First-principles data

| Formula | Space group | Method | Result | experimental value |
|---|---|---|---|---|
| ScMn<sub>6</sub>Al<sub>6</sub> | Imm2, No. 44 | DFT (r2SCAN) | elastic constant (C11) 250 GPa; elastic constant (C12) 23.3 GPa; elastic constant (C13) 26.2 GPa; elastic constant (C22) 209 GPa; elastic constant (C23) 43.0 GPa; elastic constant (C33) 182 GPa | - |
| Sr<sub>2</sub>ZnP | Amm2, No. 38 | r2SCAN+rVV10 | elastic constant (C44) 26.6 GPa; elastic constant (C55) 30.2 GPa; elastic constant (C66) 43.1 GPa | - |
| Mn<sub>2</sub>Pd<sub>6</sub>Ag | C2/m, No. 12 | DFT (r2SCAN) | elastic constant (C44) 75.6 GPa; elastic constant (C55) 46.0 GPa; elastic constant (C66) 78.7 GPa; elastic constant (C15) 25.7 GPa; elastic constant (C25) -5.9 GPa; elastic constant (C35) -26.5 GPa | - |
| Ag<sub>4</sub>MnGe<sub>2</sub>S<sub>7</sub> | Cc, No. 9 | DFT (r2SCAN) | elastic constant (C46) 0.5 GPa | - |
| BaPt<sub>2</sub>Ga | Pmmn, No. 59 | DFT (r2SCAN) | elastic constant (C44) 17.1 GPa; elastic constant (C55) 12.1 GPa; elastic constant (C66) 32.7 GPa | - |
| MnCuAu<sub>2</sub> | Pmmn, No. 59 | DFT (r2SCAN) | elastic constant (C44) 42.1 GPa; elastic constant (C55) 22.9 GPa; elastic constant (C66) 39.2 GPa | - |
| rutile-type FeF<sub>2</sub> | - | r2SCAN+U | elastic constant (C11) 124 GPa; elastic constant (C12) 97.1 GPa; elastic constant (C13) 91.0 GPa; elastic constant (C33) 176 GPa; elastic constant (C44) 34.4 GPa; elastic constant (C66) 82.1 GPa | C11 121.1 GPa (298 K), C12 98.7 GPa (at 1.5 K), C13 93.04 GPa (1.5 K), C33 173.2 GPa (298 K) |
| ZrPtSi | Pnma, No. 62 | DFT (r2SCAN) | elastic constant (C11) 309 GPa; elastic constant (C12) 140 GPa; elastic constant (C13) 123 GPa; elastic constant (C22) 304 GPa; elastic constant (C23) 133 GPa; elastic constant (C33) 367 GPa | - |
| Nb<sub>4</sub>RhPt<sub>3</sub> | C2/m, No. 12 | DFT (r2SCAN) | elastic constant (C46) -10.3 GPa | - |
| BiSb<sub>3</sub>Te<sub>6</sub> | P2<sub>1</sub>/m, No. 11 | r2SCAN+rVV10 | elastic constant (C46) 7.3 GPa | - |
| C<sub>3</sub>H<sub>14</sub>FInN<sub>2</sub>O<sub>6</sub>P<sub>2</sub> | P-1, No. 2 | r2SCAN+rVV10 | elastic constant (C44) 14.3 GPa; elastic constant (C55) 20.2 GPa; elastic constant (C66) 16.1 GPa; elastic constant (C14) -1.8 GPa; elastic constant (C15) -9.0 GPa; elastic constant (C16) -6.7 GPa | - |
| AgAuTe<sub>4</sub> | P2/c, No. 13 | r2SCAN+rVV10 | elastic constant (C11) 64.9 GPa; elastic constant (C12) 27.8 GPa; elastic constant (C13) 24.2 GPa; elastic constant (C22) 44.5 GPa; elastic constant (C23) 18.7 GPa; elastic constant (C33) 87.9 GPa | - |